{"compound": "SrCrO4(001) slab", "space_group": "P2_1/c", "system": "6.9 Å thin film", "method": "PBEsol", "remark": "doubtful", "electron affinity χ [eV]": 4.80}
{"compound": "ordered In0.5Ga0.5As(11-20) slab", "space_group": "P3m1", "system": "8.3 Å thin film", "method": "r2SCAN0", "electron affinity χ [eV]": 3.30}
{"compound": "Sn4SSe7", "system": "sheet", "method": "PBE", "remark": "doubtful", "electron affinity χ [eV]": 5.31}
{"compound": "ordered Ga0.5Al1.5O3(11-20) slab", "space_group": "R-3", "system": "4.9 Å thin film", "method": "HSE06", "electron affinity χ [eV]": 3.38}
{"compound": "chalcopyrite AgGaSe2(110) slab", "space_group": "I-42d", "system": "4.2 Å thin film", "method": "vdW-DF2", "electron affinity χ [eV]": 4.00}
{"compound": "ZrTiO4", "space_group": "P2/c", "system": "(001) surface, 7.6 Å film", "method": "HSE06", "electron affinity χ [eV]": 3.05}
{"compound": "ordered W0.5Mo0.5Se2", "space_group": "Pm", "system": "2D sheet, 4-layer", "method": "HSE06@PBE", "remark": "doubtful", "electron affinity χ [eV]": 3.69}
{"compound": "ordered Sn0.5Ge0.5Te(010) slab", "space_group": "Cm", "system": "4.3 Å thin film", "method": "HSE06@PBE", "electron affinity χ [eV]": 3.63}
{"compound": "HfSiC2(11-20) slab", "space_group": "R3m", "system": "6.6 Å thin film", "method": "PBEsol", "electron affinity χ [eV]": 3.04}
{"compound": "monoclinic Ga2O3(100) slab", "system": "11.9 Å thin film", "method": "HSE06@PBE", "electron affinity χ [eV]": 4.39, "experimental value": "electron affinity = 4 eV (single crystal, (100) face, photoemission spectroscopy)"}
{"compound": "ordered MgS0.5Se0.5(11-20) slab", "space_group": "R-3m", "system": "5.6 Å thin film", "method": "r²SCAN", "electron affinity χ [eV]": 3.83}
{"compound": "ordered In0.75Ga0.25Se0.75S0.25", "space_group": "Cm", "system": "2D sheet, 2-layer", "method": "rev-vdW-DF2", "remark": "doubtful", "electron affinity χ [eV]": 4.90}
{"compound": "scheelite-type SrMoO4(001) slab", "space_group": "I4_1/a", "system": "9.1 Å thin film", "method": "PBE", "electron affinity χ [eV]": 3.53}
{"compound": "skippenite (Bi2Se2Te)", "space_group": "R-3m", "system": "sheet, 1 layer", "method": "PBE+D3(BJ)", "electron affinity χ [eV]": 4.72}
{"compound": "α-Sb2Te3", "system": "2D sheet, 1L", "method": "HSEsol", "electron affinity χ [eV]": 4.31}
{"compound": "InGa5Se6", "system": "sheet", "method": "PBEsol", "remark": "doubtful", "electron affinity χ [eV]": 3.89}
{"compound": "ordered CdS0.5Te0.5(11-20) slab", "space_group": "P3m1", "system": "8.7 Å thin film", "method": "PBE", "electron affinity χ [eV]": 3.93}
{"compound": "Sb2Se2Te", "space_group": "R-3m", "system": "2D sheet, 1L", "method": "HSE03", "electron affinity χ [eV]": 4.55}
{"compound": "MgCdTe2", "space_group": "I-42d", "system": "(110) surface, 11.4 Å film", "method": "PBE+D3(BJ)", "electron affinity χ [eV]": 3.60}
{"compound": "rutile TiO2(110) slab", "system": "9.6 Å thin film", "method": "LDA", "electron affinity χ [eV]": 6.26, "experimental value": "TiO2 (rutile, P42/mnm): electron affinity = 4 eV"}
{"compound": "YCl3", "space_group": "C2/m", "system": "sheet, 1 layer", "method": "PBE+D3(BJ)", "electron affinity χ [eV]": 3.34}
{"compound": "Na3AlGeSe", "space_group": "Ima2", "system": "(010) surface, 13.8 Å film", "method": "PBE+D3(BJ)", "electron affinity χ [eV]": 2.21}
{"compound": "α-cristobalite SiO2", "space_group": "P41212", "system": "(001) surface, 21.1 Å film", "method": "PBEsol", "electron affinity χ [eV]": 4.24, "experimental value": "SiO2 (phase not stated): electron affinity = 0.9 eV"}
{"compound": "PbBr2", "space_group": "Pnma", "system": "2D sheet, 2-layer", "method": "HSE06@PBE", "electron affinity χ [eV]": 4.03}
{"compound": "ordered Ga0.4Al0.6Sb(100) slab", "space_group": "Imm2", "system": "6.5 Å thin film", "method": "HSE06", "electron affinity χ [eV]": 4.61}
{"compound": "Li2HCl(10-10) slab", "space_group": "R-3m", "system": "4.8 Å thin film", "method": "PBEsol", "electron affinity χ [eV]": 2.14}
{"compound": "SrGaSiH(11-20) slab", "space_group": "P3m1", "system": "8.4 Å thin film", "method": "HSE06@PBE", "electron affinity χ [eV]": 3.14}
{"compound": "zinc-blende GaP(110) slab", "system": "3.8 Å thin film", "method": "PBEsol", "electron affinity χ [eV]": 3.82, "experimental value": "electron affinity = 3.74 eV ((110) face, photoemission ionisation energy less the band gap)"}
{"compound": "ordered GaAs0.2Sb0.8(100) slab", "space_group": "I-4m2", "system": "6.5 Å thin film", "method": "PBE", "electron affinity χ [eV]": 4.49}
{"compound": "InGaO3", "system": "(100) film, about 13 Å thick (on the ordered crystal's own axes)", "method": "PBEsol", "electron affinity χ [eV]": 4.93}
{"compound": "CdGePAs(11-20) slab", "space_group": "R3m", "system": "4.1 Å thin film", "method": "PBEsol", "electron affinity χ [eV]": 4.36}
{"compound": "HfSnO4(100) slab", "space_group": "Cmmm", "system": "13.5 Å thin film", "method": "PBEsol", "electron affinity χ [eV]": 6.04}